How well do first-principles methods describe PrCoGa (Pnma)?

Volume. Calculations give 19.29 Å³/atom with PBE and 19.83 Å³/atom with r2SCAN. Measurements give 19.17 Å³/atom (diffraction).